* MnCoPd3Fe3 in Pmm2: SevenNet-l3i5 (machine-learned potential) lowest optical phonon at the zone centre (negative if imaginary) 56.26 cm⁻¹
* quartz (SiO₂) in P3₁21, trigonal: PET-OMat-S+D3(BJ) (machine-learned potential) volume 12.6 Å³ per atom [measured: volume 12.56 Å³/atom (diffraction)]
* MgZn₂Se₃ in P3m1, trigonal: PBEsol+D3 mean electron effective mass 0.11 electron masses
* Bi₂MoO₆ in Cmce, orthorhombic: HSE06@PBE computed band gap 1.02 eV [measured: Bi2MoO6 (aurivillius, Pca21): band gap 2.7 eV]
* LiMg in P-6m2, hexagonal, (10-10) in-plane biaxial strain of -0.75%: DFT-PBEsol volume 20.9 Å³ per atom
* PbZnSeTe in P3m1, trigonal: DFT-PBEsol hole mass (harmonic mean over directions) 0.457 m_e
* Mg₃ZnO₄ in Cmmm, orthorhombic, -3% (001) biaxial strain, out-of-plane dimension fixed: HSE06@PBE computed band gap 5.79 eV
* MnCuAsBr in P3m1, trigonal, under an applied pressure of 4 GPa: DFT-PBEsol volume 17.2 Å³ per atom
* L10 PdPt: DFT-PBEsol volume 14.7 Å³ per atom
* WMoCo₆ in P4/mmm, tetragonal: SevenNet-0 (machine-learned potential) lowest optical phonon at the zone centre (negative if imaginary) 100.8 cm⁻¹
* Ni₂CuZn₃ in P4/mmm, tetragonal, (110) in-plane biaxial strain of -2%: PET-OMat-S (machine-learned potential) volume 12.1 Å³ per atom
* TiSeTe, sheet: DFT-r2SCAN (remark: doubtful) ionization potential 5.46 eV
* BaSnS₂ in R-3m, rhombohedral: GW (G0W0@PBE) computed band gap 1.97 eV [measured: BaSnS2 (monoclinic, P21/c): band gap 2.4 eV]
* PtPd2NiGe4 in Pm, -2.25% biaxial strain in the (001) plane, other dimensions held: DFT-PBE mean distance to the nearest neighbour 2.446 Å, shortest distance from Ni to its first shell of neighbours 2.417 Å, longest distance from Ni to its first shell of neighbours 2.520 Å
* In2GaAlN4 in Cm: revPBE+D3(BJ) computed smallest direct gap 0.807 eV
* CuIn₂SnO₆ in P-6m2, hexagonal, under an applied pressure of 20 GPa: DFT (LDA) density of states within about 0.2 eV of the Fermi level 0.256 states/eV per atom, spin polarisation near the Fermi level 58.83 %, largest spin moment on one atom 0.530 μB
* CdS in P-6m2, hexagonal: r2SCAN+rVV10 energy relative to the wurtzite structure 270.6 meV/atom
* SeS2 in C2, +2% biaxial strain in the (010) plane: PBE+D3(BJ) volume 24.1 Å³ per atom
* β-AuCd, +1% (110) biaxial strain, out-of-plane dimension fixed: DFT-r2SCAN mean distance to the nearest neighbour 2.918 Å, shortest distance from Au to its first shell of neighbours 2.918 Å, longest distance from Au to its first shell of neighbours 2.937 Å
* B-type Sc2O3 in C2/m: DFT-PBEsol computed band gap 3.52 eV [measured: Sc2O3 (Ia-3): band gap 5.9 eV (single crystal)]
* WMoS₃Se in P3m1, trigonal: PBE+D3(BJ) lattice constant a 3.181 Å, lattice constant c 24.56 Å, density 7.022 g/cm³, mean distance to the nearest neighbour 2.436 Å
* LuScTa₂O₈ in Cm, monoclinic, -1% [100] uniaxial strain: PW91 volume 14.5 Å³ per atom
* MgLiP in P-62m: DFT-r2SCAN hole mass (harmonic mean over directions) 0.375 m_e
* Rb3FeCo2F9 in P63/mmc: PBE+U volume 15.5 Å³ per atom